Simulation summary

Within PBEsol, Y3PSbAs in #59 (superlattice with a 2 + 2 repeat) is found to have a volume of 24.7 Å³ per atom.
Within SevenNet-0+D3(BJ) (machine-learned potential), Sr2Ag2Bi2Se3S3 in #2 (superlattice with a 2 + 2 repeat) is found to have a volume of 25.1 Å³ per atom.
LaZrScSi in C2/m (2 + 2 superlattice) was studied in r²SCAN, where its volume equals 25.1 Å³ per atom.
TaMoCu3Ni3 in #156 (superlattice with a 2 + 2 repeat) was studied in MACE-MPA-0 (machine-learned potential), where its volume equals 12.7 Å³ per atom.
Within PET-OMAD-S (machine-learned potential), Au2AgIn in #59 is found to have a volume of 17.8 Å³ per atom.
Sc4ZrTiO2 in #187 (superlattice with a 1 + 1 repeat) was studied in r²SCAN, where its volume equals 16.8 Å³ per atom.
zircon GdVO4 was studied in PBEsol, where its volume equals 13.5 Å³ per atom. In experiments on it, the volume is 13.86 Å³/atom (293 K, diffraction).
Within r²SCAN, ZrMoMgC in #186 is found to have a volume of 16.5 Å³ per atom.
Within PBEsol, PdCuIn2Bi in #156 is found to have a volume of 21.0 Å³ per atom.
U2CuAuSn2 in #187 (superlattice with a 1 + 1 repeat) was studied in MACE-MPA-0 (machine-learned potential), where its volume equals 21.3 Å³ per atom.
Mg2PN3 in Cmc21 was studied in PBEsol, where its volume equals 10.8 Å³ per atom. In experiments on it, the volume is 10.87 Å³/atom (diffraction).
TaNbCrMoC2 in #156 (superlattice with a 1 + 1 repeat) was studied in PET-OMat-S (machine-learned potential), where its volume equals 12.7 Å³ per atom.
Within r²SCAN, In2SbAs in P4/mmm (1 + 1 superlattice) is found to have a volume of 25.7 Å³ per atom.
CoNiSi2 in #11 (superlattice with a 1 + 1 repeat) was studied in GFN1-xTB (tight binding), where its volume equals 13.0 Å³ per atom.
Within PBEsol, MgZnC in #123 (superlattice with a 4 + 4 repeat) is found to have a volume of 12.2 Å³ per atom.
Within AM05, NiAgIn4 in #127 (superlattice with a 2 + 2 repeat) is found to have a volume of 19.9 Å³ per atom.